How well do first-principles methods describe DyCo3B2 (P6/mmm)?

Volume: calculated: DFT-PBE 10.86 Å³/atom; PET-OMat-S (machine-learned potential) 10.84 Å³/atom; DFT-PBEsol 10.41 Å³/atom; DFT-r2SCAN 10.65 Å³/atom | experiment: 11.13 Å³/atom (diffraction); 11.02 Å³/atom (diffraction)
Lattice constant a: calculated: DFT-PBEsol 4.93 Å | experiment: 5.028 Å (298 K)
Lattice constant c: calculated: DFT-PBEsol 2.968 Å | experiment: 3.015 Å (diffraction)
Net moment: calculated: PBEsol+U 0.831 μB/atom; DFT-PBEsol 0.876 μB/atom; OFR2 0.817 μB/atom; PBEsol+SOC 0.854 μB/atom; DFT-HSE06 1.03 μB/atom | experiment: 1.267 μB (saturation moment per atom, 5 K, SQUID magnetometry)